Calculations on SnSi5 (P31m) with DFT (LDA) yield a calculated band gap of 0.18 eV.
Calculations on AlGaInN3 (P3m1) (pressurized to 6 GPa) with HSE06@PBE yield a calculated band gap of 2.02 eV.
With DFT-HSE06, we obtain for an ultrathin sheet of SnO (in-plane εxx = εyy = -1%) a calculated band gap of 3.23 eV.
With WC, we obtain for PbSn (P4/mmm) a calculated band gap of 0.00 eV.
With DFT-PBEsol, we obtain for WTa (R-3m) a calculated band gap of 0.00 eV.
With LDA (VWN), we obtain for MnCaSe2 (I4_1/amd) a calculated band gap of 0.66 eV.
With PBE0@PBE, we obtain for an ultrathin sheet of MoWTe4 (in-plane εxx = εyy = -1%) a calculated band gap of 2.33 eV.
Calculations on Si6C5Ge (Pmm2) with SCAN yield a calculated band gap of 0.00 eV.
Calculations on As2P5I3 (Cm) (pressurized to 2 GPa) with DFT (LDA) yield a calculated band gap of 0.00 eV.
Calculations on Sn2Li2O5 (Ccc2) (+0.5% uniaxial deformation along [010]) with HSE06@PBE yield a calculated band gap of 3.55 eV.
Calculations on Ti3HfO8 (Cmmm) ((001) in-plane biaxial strain of +1%) with GLLB-SC yield a calculated band gap of 3.97 eV.
Calculations on Al2Ru (I4/mmm) with DFT-PBEsol yield a calculated band gap of 0.00 eV. When Al2Ru (Fddd) is measured, the band gap is 0.3 eV (polycrystal, 95% dense, Arrhenius fit of resistivity above 500 K).
Calculations on SbBN2 (R3) with HSE06@PBE yield a calculated band gap of 3.46 eV.
Calculations on LaPt5 (P6/mmm) (+0.8% uniaxial strain along [1-100]) with DFT-r2SCAN yield a calculated band gap of 0.00 eV. As measured, unstrained LaPt5 (CaCu5 type, P6/mmm) has a band gap of 0 eV (a metal, no gap).
With DFT-r2SCAN, we obtain for Mn2PbBaO6 (P-6m2) a calculated band gap of 1.26 eV.
With HSE03, we obtain for SrTaSbO6 (F-43m) a calculated band gap of 4.37 eV.
With GW (G₀W₀@PBE), we obtain for ScInAl2N4 (P3m1) (-0.75% biaxial strain in the (11-20) plane) a calculated band gap of 2.66 eV.
Calculations on In4Se3S (Pm) with GW (G₀W₀@PBE) yield a calculated band gap of 0.98 eV.
With DFT-HSE06, we obtain for an ultrathin sheet of Hf3S4Se2 a calculated band gap of 1.56 eV.
With PBE0@PBE, we obtain for wurtzite ZnS (P63mc) a calculated band gap of 4.21 eV. In experiments on it, the band gap is 3.91 eV (2H, 2 K, gap at Gamma).
Calculations on WZ InP (+1.2% uniaxial deformation along [0001]) with GW (G₀W₀@LDA) yield a calculated band gap of 1.18 eV. Experiment gives InP (P63mc) a band gap of 1.42 eV (nanostructure, 300 K, photoluminescence).
Calculations on Be3CaO4 (Amm2) with PBE0@PBE yield a calculated band gap of 6.20 eV.
Calculations on an ultrathin sheet of GaAgSeTe with DFT-PBE yield a calculated band gap of 0.00 eV.
Calculations on Ga2AlAs3 (P-4m2) with DFT-PBEsol yield a calculated band gap of 0.80 eV.
With DFT-PBE, we obtain for L12 NbRu3 (Pm-3m) a calculated band gap of 0.00 eV. When NbRu3 (phase not stated) is measured, the band gap is 0 eV (a metal, no gap).
With HSE06@PBE, we obtain for an ultrathin sheet of As2S3 (-2% in-plane uniaxial strain perpendicular to the shortest lattice vector) a calculated band gap of 2.83 eV.
Calculations on AuLuPF (R3m) with revPBE+D3(BJ) yield a calculated band gap of 0.00 eV.
With HSE06@PBE, we obtain for AlGaBN3 (P3m1) a calculated band gap of 4.32 eV.
With HSE06@PBE, we obtain for γ-Si3N4 a calculated band gap of 4.66 eV. Experiment gives Si3N4 (Fd-3m) a band gap of 4.8 eV (c (cubic)).
With DFT-PBE, we obtain for 4H-SiC ((0001) in-plane biaxial strain of +4.5%) a calculated band gap of 1.82 eV. In the lab, unstrained SiC (4H, P63mc) shows a band gap of 3.26 eV (indirect).
With HSE06+D3(BJ), we obtain for Sn3GeSe8 (P2/m) a calculated band gap of 0.74 eV.
Calculations on famatinite (Cu3SbS4) (+3% biaxial strain in (100), no Poisson relaxation) with DFT-PBEsol yield a calculated band gap of 0.00 eV. When unstrained Cu3SbS4 (famatinite, I-42m) is measured, the band gap is 0.74 eV (298 K).